DFT results

Calculations on Ca3MgAg5La3 [Imm2, #44] with PET-OMAD-S (machine-learned potential) yield a formation energy of -0.25 eV per atom.
Calculations on TiTaCu [P4/nmm] with vdW-DF2 yield a formation energy of -0.07 eV per atom.
With SevenNet-0 (machine-learned potential), we obtain for ZrAg5Ga [P4/mmm, #123] a formation energy of 0.02 eV per atom.
With BLYP, we obtain for ZrTaNbSi6 [P2, #3] a formation energy of -0.20 eV per atom.
Calculations on BaIr2As2 [I4/mmm] with AM05 yield a formation energy of -0.64 eV per atom.
Calculations on Ta2TiC3 [P4/nmm, #129] with BEEF-vdW yield a formation energy of -0.74 eV per atom.
With MACE-MPA-0 (machine-learned potential), we obtain for V5RhZn2 [P-4m2, #115] a formation energy of -0.12 eV per atom.
Calculations on Pt2AgGa2 [P-3m1, #164] with PET-OMat-S (machine-learned potential) yield a formation energy of -0.40 eV per atom.
With MACE-MPA-0 (machine-learned potential), we obtain for HfMgB4 [P6/mmm, #191] (1 + 1 superlattice) a formation energy of -0.58 eV per atom.
With MACE-MPA-0 (machine-learned potential), we obtain for Zr4PtCu [Cmmm, #65] a formation energy of -0.45 eV per atom.
Calculations on AgTlTe [P-6m2, #187] with r2SCAN+SOC (remark: doubtful: it includes the strain energy of another functional's geometry) yield a formation energy of -0.19 eV per atom. Experiment gives AgTlTe (Pnma) a formation enthalpy of -63.59 kJ/mol (298 K, EMF).
With HSE06, we obtain for BaSrSnO4 [Cmcm, #63] a formation energy of -2.40 eV per atom.
Calculations on InAl3As4 [P3m1] with r²SCAN yield a formation energy of -0.55 eV per atom.
With rev-vdW-DF2, we obtain for TiMo3S6Te2 [P3m1, #156] (remark: doubtful: it includes the strain energy of another functional's geometry) a formation energy of -0.86 eV per atom.
Calculations on CaCr2As2 [P-3m1] with r²SCAN (remark: not the ground state) yield a formation energy of -0.67 eV per atom.
With AM05, we obtain for SrCaZnGa [Amm2, #38] a formation energy of -0.27 eV per atom.
Calculations on CuAlO2 [R-3m] with SevenNet-0 (machine-learned potential) yield a formation energy of -1.86 eV per atom.
With SCAN, we obtain for CdSbP [I2_12_12_1, #24] (remark: doubtful: it includes the strain energy of another functional's geometry) a formation energy of -0.02 eV per atom.
With r²SCAN, we obtain for Ti3MgN2 [P63/mmc] a formation energy of -1.34 eV per atom.
Calculations on SnPtTe4 [P2/m, #10] with LDA yield a formation energy of -0.17 eV per atom.
With PBEsol, we obtain for Sr2Fe2OS2F2 [I4/mmm, #139] a formation energy of -2.07 eV per atom.
Calculations on VGa [Cmmm] with HSE06 (remark: doubtful: it includes the strain energy of another functional's geometry) yield a formation energy of -0.33 eV per atom.
Calculations on ordered Mg0.25Cd0.75S0.5Se0.5 [R3m, #160] with AM05 yield a formation energy of -0.75 eV per atom.
With rVV10, we obtain for YCoH6 [R-3m, #166] a formation energy of -0.37 eV per atom.
Calculations on ordered LiMgIn0.5Ga0.5O3 [C2, #5] with PBEsol yield a formation energy of -2.17 eV per atom.
With MACE-MPA-0 (machine-learned potential), we obtain for Ga3AlSbP2N [Pmm2, #25] a formation energy of -0.32 eV per atom.
Calculations on MgCoB [P4/nmm] with RPA@r2SCAN yield a formation energy of -0.14 eV per atom.
Calculations on NbRuRhAl [P4mm, #99] with OFR2 yield a formation energy of -0.62 eV per atom.
With PET-OMAD-S (machine-learned potential), we obtain for ordered CdS0.5Se0.5 [P6_3mc, #186] a formation energy of -0.59 eV per atom.
Calculations on Pd2Si (palladium silicide) [P-62m, #189] with HSE06 yield a formation energy of -0.87 eV per atom. Experimentally, it has a formation enthalpy of -240 kJ/mol, or -0.828 eV/atom (298 K).
With r2SCAN+D3(BJ), we obtain for Ca2Ga2S5 [P-3m1, #164] a formation energy of -1.57 eV per atom.
With r²SCAN, we obtain for NaAg3HfSe4 [P-43m, #215] a formation energy of -0.81 eV per atom.